Simulation summary

Si4GeSn3 (R3m)
functional: PET-MAD-S 1.6 (machine-learned potential)
V/N: 25.6 A^3/atom

α-SnSe (Pnma), biaxially strained by +2.4% in the (100) plane
functional: DFT-LDA
V/N: 26.5 A^3/atom
observed: unstrained SnSe (Fm-3m): volume = 27.27 Å³/atom (diffraction)

ScAlN2 (C2/m), biaxially strained by +0.8% in the (010) plane
functional: DFT-LDA
V/N: 9.7 A^3/atom

Rb4CoAuC4 (P-3m1)
functional: GGA-PBE
V/N: 27.1 A^3/atom

B2 CoAl (Pm-3m), at 3 GPa
functional: MEAM (force field)
V/N: 11.5 A^3/atom

K2CaZnF6 (P4/mmm)
functional: PET-MAD-S 1.6 (machine-learned potential)
V/N: 15.3 A^3/atom

MgZnO2 (P3m1)
functional: DFT-LDA
V/N: 11.6 A^3/atom

Ta5WN6 (Cm)
functional: PET-OMAD-S (machine-learned potential)
V/N: 11.1 A^3/atom

AlB7N8 (Cm), at a pressure of 4 GPa
functional: r2SCAN+D3(BJ)
V/N: 8.5 A^3/atom

InGaP2 (R3m), -2% biaxial strain in the (0001) plane
functional: GGA-PBE
V/N: 22.9 A^3/atom

Ni, ferromagnetic order
functional: MS2
V/N: 10.5 A^3/atom
observed: Ni (Fm-3m): volume = 10.94 Å³/atom (diffraction)

cubic perovskite BaZrO3
functional: PW91
V/N: 15.1 A^3/atom
observed: volume = 14.73 Å³/atom (diffraction)

WMoO6 (Fm-3m), biaxially strained by +3% in the (001) plane
functional: GGA-PBEsol
V/N: 14.4 A^3/atom

TaTi2VSi4 (Pmm2), at 12 GPa
functional: optB88-vdW
V/N: 13.7 A^3/atom

Ga3AlP3As (R3m), biaxially strained by -4.5% in the (11-20) plane
functional: PET-OMat-S+D3(BJ) (machine-learned potential)
V/N: 19.6 A^3/atom

Cd2AsBr (R3m), at a pressure of 2 GPa
functional: DFT-LDA
V/N: 27.8 A^3/atom